Simulation summary

1. HfO₂ (hafnium(IV) oxide) (No. 154): DFT-LDA theoretical smallest direct gap 4.495 eV; vs expt.: HfO2 (monoclinic, P21/c): smallest direct gap = 5.61 eV (powder, 300 K, diffuse reflectance)
2. MoGeC₂ (No. 160): r²SCAN+SOC density of states within about 0.2 eV of the Fermi level 0.356 states/eV per atom, mean Fermi velocity 3.236 10⁵ m/s